Simulation summary

| Formula | Symmetry | Case | Theory | Remark | Result | lab value |
|---|---|---|---|---|---|---|
| CdHg2Te3 | C2 | Cu substituting for Hg, 1 in 8 | DFT (PBE) | - | calculated widest gap near the Fermi level 0.568 eV; calculated gap between filled and empty levels 0.000 eV | - |
| cubic CdO | F-43m | Mg dopant on a Cd site, 1 of 16 replaced | hybrid DFT (HSE06) | - | calculated widest gap near the Fermi level 1.182 eV; calculated gap between filled and empty levels 1.182 eV | undoped CdO (Fm-3m): optical gap = 2.5 eV |
| MgCd3Zn2O6 | P3m1 | - | revPBE+D3(BJ) | - | calculated widest gap near the Fermi level 0.245 eV; calculated gap between filled and empty levels 0.245 eV | - |
| tetragonal GeSi5N8 | I-4 | - | DFT (PBE) | - | calculated widest gap near the Fermi level 3.673 eV; calculated gap between filled and empty levels 3.673 eV | - |
| tetragonal Ga2Al2PAs3 | P-4m2 | - | HSE06@PBE | - | calculated widest gap near the Fermi level 1.908 eV; calculated gap between filled and empty levels 1.908 eV | - |
| monoclinic In2Al2S5O | C2 | - | PBE0 | - | calculated widest gap near the Fermi level 2.449 eV; calculated gap between filled and empty levels 2.449 eV | - |
| rhombohedral ScInGa2O6 | R3 | - | DFT (r2SCAN) | - | calculated widest gap near the Fermi level 3.458 eV; calculated gap between filled and empty levels 3.458 eV | - |
| monoclinic SnGeSeTe | Pm | neutral Ge antisite on the Sn site (next to 2 Se and 1 Te), 32-atom simulation cell | r2SCAN+rVV10 | - | calculated widest gap near the Fermi level 0.630 eV; calculated gap between filled and empty levels 0.630 eV | - |
| alpha-Ge3N4 | - | C dopant on a N site (site 4 of 4), 1 of 16 replaced | HSE06@PBE | doubtful | calculated widest gap near the Fermi level 2.473 eV | - |
| NaC | I41/acd | Sr substituting for Na, 12.5% Sr | DFT (PBE) | - | calculated widest gap near the Fermi level 3.154 eV; calculated gap between filled and empty levels 0.000 eV | - |
| orthorhombic GeSi11 | Pmm2 | P dopant on a Si site (site 2 of 7), 1 of 22 replaced | GFN1-xTB (tight binding) | - | calculated widest gap near the Fermi level 0.437 eV; calculated gap between filled and empty levels 0.000 eV | - |
| tetragonal AlSi2TaO8 | I-4m2 | neutral Si-site vacancy (site 2 of 2), 24-atom simulation cell | DFT (LDA) | - | calculated widest gap near the Fermi level 2.863 eV; calculated gap between filled and empty levels 0.469 eV | - |
| Be3CS | P3m1 | under -1.2% of biaxial strain in the (0001) plane (on the ordered crystal's own axes) | revPBE+D3(BJ) | - | calculated widest gap near the Fermi level 1.455 eV; calculated gap between filled and empty levels 1.455 eV | - |
| orthorhombic KSrVO4 | Pnma | Pb dopant on a Sr site, 1 of 4 replaced | hybrid DFT (HSE06) | - | calculated widest gap near the Fermi level 4.981 eV; calculated gap between filled and empty levels 4.981 eV | - |
| tetragonal BeZnO2 | I-42d | Bi dopant on a Zn site, 1 of 8 replaced | MS2 | - | calculated widest gap near the Fermi level 1.768 eV; calculated gap between filled and empty levels 0.000 eV | - |
| wurtzite CdTe | P63mc | neutral native Cd interstitial, 36-atom simulation cell | DFT (PBEsol) | - | calculated widest gap near the Fermi level 0.257 eV; calculated gap between filled and empty levels 0.153 eV | CdTe (P63mc): band gap = 1.47 eV (film, UV-Vis absorption) |